InGaS3 [R3m] was studied in HSE06+D3(BJ), where its theoretical smallest direct gap equals 1.542 eV. Experiment gives InGaS3 (P61) a band gap of 2.73 eV (imaging spectroscopic ellipsometry).

β-PbO (+2% uniaxial strain along [010], other dimensions held) was studied in DD-RSH-CAM, where its theoretical smallest direct gap equals 3.654 eV and its median energy of the optical transitions equals 6.428 eV. Experimentally, unstrained PbO (P4/nmm) has a smallest direct gap of 2.84 eV (300 K, optical absorption).